DFT results

* HP3-silicon(IV) sulfide, under biaxial strain of -0.8% in the (001) plane: evGW0@r²SCAN calculated smallest direct gap 4.866 eV
* Li2BaTiO4 (I-42m), -0.75% uniaxial strain along [001]: PBEsol calculated smallest direct gap 4.710 eV
* Ag2S (Cmcm): HSE06 (remark: doubtful: it relaxed to a cell whose proportions differ from the given one's by over 8%) calculated smallest direct gap 1.876 eV; vs observed: Ag2S (P21/c): band gap 1.1 eV
* Ga2PdF6 (No. 225): DD-RSH-CAM calculated smallest direct gap 3.946 eV
* Pt2SnS6 (No. 12): rVV10 calculated smallest direct gap 1.365 eV
* Sc4Se3SCl4 (No. 42), under biaxial strain of +1% in the (001) plane: r²SCAN+D3(BJ) calculated smallest direct gap 1.977 eV
* rock-salt AgCl (Fm-3m): PBEsol calculated smallest direct gap 3.050 eV; vs observed: smallest direct gap 5.15 eV (single crystal, direct transition at zone centre)
* SnGe2SiO8 (Cmmm): r²SCAN0 calculated smallest direct gap 5.076 eV
* ordered Cd0.8Hg0.2S0.2Te0.8 (No. 160): HISS calculated smallest direct gap 1.046 eV, hole mass (harmonic mean over directions) 0.218 m_e
* BaSnSeO6 (P312): HSE06 calculated smallest direct gap 4.274 eV
* In5As2Sb3 (R3m), +1.5% biaxial strain in the (11-20) plane, other dimensions held: r²SCAN0 calculated smallest direct gap 0.362 eV; vs observed: unstrained InAs0.4Sb0.6 (alloy, F-43m): optical gap 0.1 eV (298 K, approximate composition of gap minimum; may be raised by Moss-Burstein shift, optical absorption)
* K2SrSnS4 (I-42m), -3% biaxial strain in the (001) plane: HSE06 calculated smallest direct gap 3.505 eV
* TlLi2AsBr6 (No. 148): DD-r²SCANH calculated smallest direct gap 4.114 eV
* CsSiS3 (No. 2), uniaxially strained by -0.75% along [100]: HSE06 calculated smallest direct gap 3.472 eV
* ordered Cd0.4Zn0.6S (No. 119): HSE06 calculated smallest direct gap 2.668 eV
* ZrHgAg2STe3 (No. 8): HSE06 calculated smallest direct gap 1.215 eV
* ordered Mg0.75Zn0.25O (No. 187): HSE06 calculated smallest direct gap 4.399 eV
* ordered GeS0.25Se0.25Te0.5 (No. 166): r2SCAN calculated smallest direct gap 0.277 eV
* γ-tellurium(IV) oxide (No. 19): DD-PBE0 calculated smallest direct gap 4.940 eV; vs observed: TeO2 (alpha-TeO2 (paratellurite), P41212): smallest direct gap 3.79 eV (powder, diffuse reflectance spectroscopy)
* Pb3SnS4 (C2/m), +1.5% biaxial strain in the (001) plane: HSE06 calculated smallest direct gap 0.676 eV
* Ag4S3O3 (No. 1): GW (G₀W₀@HSE06) (remark: doubtful) calculated smallest direct gap 1.031 eV
* HgCs2S2 (No. 139): HSE06 calculated smallest direct gap 3.114 eV
* TaMnIrAl (F-43m), +1.5% uniaxial strain along [111]: HSE06 calculated smallest direct gap 1.418 eV, energy relative to the unstrained cell 3.954 meV/atom, uniaxial stress, positive in tension 5.949 GPa
* AlB2N3 (No. 44), under 10 GPa: DD-r²SCANH calculated smallest direct gap 5.558 eV
* NbRb3SeTe3 (No. 160), under biaxial strain of -1.2% in the (0001) plane: evGW0@r²SCAN calculated smallest direct gap 2.864 eV
* LaSbO3 (R3m): r²SCANh calculated smallest direct gap 4.787 eV
* Cd3S2Se (No. 157): HSE06 calculated smallest direct gap 1.927 eV
* ZrMgNa2Te4 (No. 10): DSH calculated smallest direct gap 0.908 eV
* InScCO (No. 166): HSE06 calculated smallest direct gap 0.649 eV, hole mass (harmonic mean over directions) 0.300 m_e
* ZnNaRbO2 (No. 15): HSE06 calculated smallest direct gap 3.394 eV
* beta-dimagnesium silicide, uniaxially strained by -1% along [111]: r2SCAN calculated smallest direct gap 2.446 eV; vs observed: unstrained Mg2Si (fluorite, Fm-3m): smallest direct gap 2.1 eV (Γ15 to Γ1 transition, from optical spectra)
* kesterite SnCu2MgSe4: r2SCAN calculated smallest direct gap 0.267 eV